Computed values

| Compound | Symmetry | System | Theory | Remark | Result | experiment |
|---|---|---|---|---|---|---|
| C20H16Cl4Cu4As4 | P-1, No. 2 | - | HSE06+D3(BJ) | - | formation enthalpy 0.03 eV per atom | - |
| 1T-titanium diselenide | P-3m1, No. 164 | - | HSE06+D3(BJ) | - | computed band gap Eg 0.00 eV | band gap = 0.08 eV (1T, normal (undistorted) phase, single crystal, ARPES) |
| ZrHfSbAs | P-6m2, No. 187 | - | PET-OMat-S (machine-learned potential) | - | volume 22.3 Å³/atom | - |
| ZrNiGeAs | P4/nmm, No. 129 | +1.5% shear deformation between [110] and [001] | DFT-PBEsol | - | net spin moment 0.04 μB per atom | - |
| InAuSe2 | R-3m, No. 166 | - | DFT (LDA) | - | incompressibility 86 GPa | - |
| plutonium disilicide | P6/mmm, No. 191 | - | DFT-HSE06 | not the ground state | volume 19.0 Å³/atom | PuSi2 (I41/amd): volume = 17.99 Å³/atom (diffraction) |
| chalcopyrite-type zinc tin antimonide | - | uniaxial strain ∥ [110]: +1.6% | DFT-r2SCAN | - | volume 31.8 Å³/atom | - |
| Pt5Pd | C2/m, No. 12 | - | DFT-r2SCAN | - | minimum first-shell coordination distance d_min of Pt 2.764 Å; largest Pt–ligand distance in the first coordination shell 2.811 Å | - |
| RuGe | P63/mmc, No. 194 | wurtzite input cell | vdW-DF3-opt2 | doubtful: it includes the strain energy of another functional's geometry | energy difference ΔE with respect to the P213 phase 538.6 meV per atom | - |
| boron phosphide | P63/mmc, No. 194 | - | B1WC | - | computed band gap Eg 1.32 eV | BP (zinc blende, F-43m): band gap = 2.0 eV |
| tetragonal silver thiogallate | - | - | DFT-PBEsol | - | incompressibility 72 GPa | bulk modulus = 67 GPa (chalcopyrite) |
| BePb3SSe3 | Cm, No. 8 | - | DFT-HSE06 | - | computed smallest direct gap 2.146 eV; VRH shear modulus G 11.67 GPa; E_Hill 30.31 GPa; νH 0.299; longitudinal wave speed cL in a polycrystal 2.468 km s⁻¹; polycrystalline shear wave velocity 1.323 km s⁻¹ | - |